DFT results

Calculations on MnAgAl2 (P4/mmm) with DFT (PBE) yield a magnetization M of 0.5 μB/atom.
Calculations on Fe2Co3Ni3 (#115) (strained +4.5% in shear between [110] and [001]) with DFT (PBEsol) yield a magnetization M of 1.5 μB/atom.
With PBE+U, we obtain for Ba3ZnMnO6 (R-3c) a magnetization M of 0.0 μB/atom.
With PBE+U, we obtain for Mg16GdGa12 (#217) a magnetization M of 0.2 μB/atom.
With DFT (r2SCAN), we obtain for Na3PdMnO4 (Cmcm) a magnetization M of 0.0 μB/atom.
Calculations on La3V3Tl2C2 (#115) (lattice fixed to that of Sc3V3Tl2C2) with DFT (PBE) (remark: doubtful) yield a magnetization M of 0.2 μB/atom.
Calculations on double perovskite Ba2CaOsO6 ((111) biaxial strain, ε = -1%) with DFT (PBEsol) (remark: not the ground state) yield a magnetization M of 0.2 μB/atom.
Calculations on tetrairon nitride (#221) (uniaxially strained by -0.5% along [001]) with rSCAN yield a magnetization M of 2.2 μB/atom. Measurements on unstrained Fe4N (Pm-3m) find a saturation moment per atom of 1.772 μB (powder, magnetization).
Calculations on fcc cobalt with DFT (LDA) yield a magnetization M of 1.5 μB/atom. Experimentally, it has a saturation moment per atom of 1.7 μB (fcc, approximate value).
With DFT (PBEsol), we obtain for LuCo4B (#191) (lattice fixed to that of YCo4B) a magnetization M of 0.6 μB/atom. Experimentally, unstrained LuCo4B (P6/mmm) has a saturation moment per atom of 0.357 μB.
With DFT (PBE), we obtain for CoNi2Cu (#12) ((001) biaxial strain, ε = -1%) a magnetization M of 0.7 μB/atom.
Calculations on Fe3In2 (#166) ((0001) biaxial strain, ε = +0.5%) with DFT (PBEsol) yield a magnetization M of 1.2 μB/atom.
Calculations on MnCoAgSn (#216) (uniaxial [111] strain of +1.6%, laterally clamped) with DFT (LDA) yield a magnetization M of 1.0 μB/atom.
Calculations on HfNbTi2O8 (#35) (uniaxial [100] strain of +2%, laterally clamped) with DFT (PBEsol) yield a magnetization M of 0.1 μB/atom.
Calculations on YCrAsS (#129) with HSE03 yield a magnetization M of 0.0 μB/atom.
With rev-vdW-DF2, we obtain for FeI2 (P-3m1) (+3% biaxial strain in the (0001) plane) a magnetization M of 0.0 μB/atom.
With DFT (PBEsol), we obtain for MnCo4Ni3 (P-4m2) (+0.8% biaxial strain in the (100) plane) a magnetization M of 1.4 μB/atom.
Calculations on CdNiV2O6 (#1) with DFT (r2SCAN) yield a magnetization M of 0.4 μB/atom.
With DFT (PBE), we obtain for La2RuScO6 (P4/mmm) (at 3 GPa) a magnetization M of 0.1 μB/atom.
Calculations on NaCdNi2F7 (#74) with DFT (r2SCAN) yield a magnetization M of 0.0 μB/atom.
Calculations on Sc3TiO6 (#189) (lattice fixed to that of Y3TiO6) with DFT (PBEsol) yield a magnetization M of 0.0 μB/atom.
Calculations on MnVO4 (#31) with hybrid DFT (HSE06) yield a magnetization M of 0.7 μB/atom.
With revPBE, we obtain for Cs2VPbCl6 (#225) (lattice fixed to that of Cs2VPbBr6) a magnetization M of 0.3 μB/atom.
Calculations on Mn2SeSO8 (Amm2) with DFT (PBEsol) yield a magnetization M of 0.8 μB/atom.